DFT results

1. orthorhombic CuMgVO4 [No. 63]: DD-r2SCANH with spin-orbit coupling calculated energy gap 2.90 eV
2. Cu2Ag3 [P4/nmm], (105) surface: r²SCAN surface energy γ 1.14 J m⁻²
3. Sr2Pd4As3 [I-4m2]: isotropic Eliashberg theory in r2SCAN isotropic Eliashberg Tc 0.3 K
4. trigonal BaTiTeO6 [No. 149]: r²SCAN theoretical density 4.98 g/cm^3, energy relative to competing phases -45 meV per atom, energy of cohesion 5.35 eV per atom
5. Co4Ta2O9 [P-3c1]: r2SCAN+U+rVV10 (remark: the magnetic order is undecided) max. atomic moment 2.59 Bohr magnetons, saturation magnetization 0.00 T, E(lowest non-FM order) − E(FM) -3 meV per magnetic atom; vs measured: ordered moment = 2.74 μB (single crystal, for Co, single-crystal neutron diffraction at 15 K)
6. Ag2BeGeO4 [I-4]: HSE06 εs 10.2
7. tetragonal AgCdGaTe3 [No. 122], temperature: 300: r²SCAN lattice thermal conductivity along the most conductive direction at 300 K (BTE, r2SCAN) 1.79 W m⁻¹ K⁻¹, isotopically pure average lattice thermal conductivity at 300 K (r2SCAN, BTE) 1.75 W m⁻¹ K⁻¹, fractional four-phonon contribution to the inverse lifetime of heat-carrying phonons at 300 K from Boltzmann transport theory at the r2SCAN level 20.2 %, mean free path above which phonons carry half of the heat at 300 K (Boltzmann transport, r²SCAN) 106.7 nm, BTE-calculated LTC along the a axis at 300 K using r2SCAN 1.79 W m⁻¹ K⁻¹, κL along b at 300 K (r2SCAN, phonon BTE) 1.79 W m⁻¹ K⁻¹
8. orthorhombic SrCaGe [No. 62]: HSEsol mean atomic volume 29.9 Å^3/atom; vs measured: volume = 30.77 Å³/atom (diffraction)